Within HSE06@PBE, chalcopyrite-type LiPN2(110) (t_film = 9.7 Å) is found to have a calculated smallest direct gap of 4.579 eV.
When BN (hexagonal (h-BN), P63/mmc) is measured, the smallest direct gap is 6.45 eV (film, doped, 300 K, photocurrent excitation spectroscopy). Within non-SCC DFTB+LJ (tight binding), BN (P-6m2, #187) is found to have a calculated smallest direct gap of 3.928 eV.
Within HSE06@PBE, GeSiN2O(010) (Cc, #9) (t_film = 5.6 Å) is found to have a calculated smallest direct gap of 3.492 eV.
Within PBEsol, CuRbTe(100) (P4/nmm, #129) (t_film = 11.8 Å) is found to have a calculated smallest direct gap of 0.583 eV.
Within PBE, GeS2(10-10) (P3221, #154) (t_film = 11.5 Å) is found to have a calculated smallest direct gap of 1.780 eV.
Experimentally, bulk LiCl (NaCl structure, Fm-3m) has a band gap of 9.5 eV (approximate value). Within optB88-vdW, B1 LiCl(110) (t_film = 3.6 Å) is found to have a calculated smallest direct gap of 5.428 eV.
Within HSE03, ZnCdS2(11-20) (R3m, #160) (t_film = 6.0 Å) is found to have a calculated smallest direct gap of 2.833 eV.
In the lab, AlGaO3 (alloy, R-3c) shows a band gap of 6.45 eV (film, XPS energy-loss onset). Within HSE06@PBE, beta-AlGaO3(100) (C2/m, #12) (t_film = 11.9 Å) is found to have a calculated smallest direct gap of 4.861 eV.
Within LDA, ZrHfO4(010) (Pc, #7) (t_film = 5.0 Å) is found to have a calculated smallest direct gap of 3.546 eV.
When bulk TiO2 (anatase, I41/amd) is measured, the smallest direct gap is 3.5 eV. TiO2-II(010) (Pbcn, #60) (t_film = 11.0 Å) was studied in HSE06, where its calculated smallest direct gap equals 4.134 eV.
Within r²SCAN+D3(BJ), Mo4Se7S (R3m, #160) is found to have a calculated smallest direct gap of 1.501 eV.
Within HSE06@PBE, a sheet of InGaSSe (P3m1) (1 layer) is found to have a calculated smallest direct gap of 2.169 eV.
Experiment gives bulk SiC (3C, F-43m) a smallest direct gap of 6.0 eV (298 K). 4H-SiC(10-10) (H-terminated 5.3 Å slab) was studied in PBEsol, where its calculated smallest direct gap equals 3.044 eV.
Experimentally, bulk AlN (2H, P63mc) has a band gap of 6.2 eV (direct). Within PBE0@PBE, wurtzite AlN(10-10) (P63mc, #186) (t_film = 5.4 Å) is found to have a calculated smallest direct gap of 4.636 eV.
The (11-20) surface of Al2CTe (R3m) (3.6 Å film) was studied in WC, where its calculated smallest direct gap equals 1.567 eV.
Within PBE, the (100) surface of In3Ga2Sb5 (C2) (15.1 Å film) is found to have a calculated smallest direct gap of 0.735 eV.